First-principles data

| Crystal | Space group | System | Theory | Result | measured |
|---|---|---|---|---|---|
| La3BiO6 | R-3 | (0001) surface | HSE06, as a correction to r2SCAN | electron affinity by HSE06 0.19 eV; ionisation energy by HSE06 at the most stable face 4.05 eV | - |
| hexagonal Pb₃La₅ | P6₃/mcm | - | r2SCAN | density 7.68 g/cm³; energy above competing phases 0 meV/atom; cohesive energy 4.26 eV/atom; states at Fermi level 0.51 per eV per atom | - |
| rhombohedral N₃S₃F₃ (trithiazyl trifluoride) | R3̄ | - | HSE06+D3 | net magnetic moment 0.00 μB/atom | - |
| TlZnF3 | P63/mmc | - | HSE06 | calculated least direct gap 5.59 eV | - |
| monoclinic Sc₃SiTe₂ | C2/m | - | HSE06 | calculated band gap 0.00 eV | - |
| orthorhombic AlCu₄Ce | Cmmm | - | PBEsol | density 7.68 g/cm³; energy above competing phases 17 meV/atom; states at Fermi level 1.21 per eV per atom | - |
| hexagonal SrSHBr | P6₃mc | - | HSE06 | calculated band gap 4.94 eV | - |
| tetragonal SnHgRb₂Te₄ | I4̄2m | - | r2SCAN+rVV10 | volume 36.0 Å³/atom | volume = 35.31 Å³/atom (100 K, diffraction) |
| tetragonal Pd₂CaO₄ | I4₁/a | - | r2SCAN | bulk modulus 107 GPa | - |
| tetragonal Be₇Cd₈HgO₁₆ | I4̄ | - | r2SCANh | volume 10.9 Å³/atom | - |
| tetragonal Sb₃O₂Se₃ | I4/mmm | - | r2SCAN+rVV10 | net magnetic moment 0.00 μB/atom | - |
| monoclinic TaCuO₃ | C2/m | - | HSE06 | calculated least direct gap 3.05 eV; density 6.87 g/cm³; energy above competing phases 8 meV/atom | TaCuO3 (R-3c): band gap = 2.23 eV (powder, diffuse reflectance) |
| tetragonal Gd₂O₂Te (gadolinium oxytelluride) | I4/mmm | neutral Va_O defect, in the oxygen-rich limit | r2SCAN | formation energy 6.70 eV | - |
| Sc3Te4 | R3m | - | r2SCAN+rVV10 | net magnetic moment 0.00 μB/atom | - |
| orthorhombic ZnTi₂N | Cmcm | Nᵢ defect | r2SCAN | binding energy of one added N atom 1.96 eV; volume that one added N atom takes up 3.1 Å³; change of the cell's net moment with one N atom added 0.00 μB | - |
| MgZn2-type Au₂K | - | - | r2SCAN | density 10.53 g/cm³; energy above competing phases -1 meV/atom; cohesive energy 2.90 eV/atom; states at Fermi level 0.22 per eV per atom | - |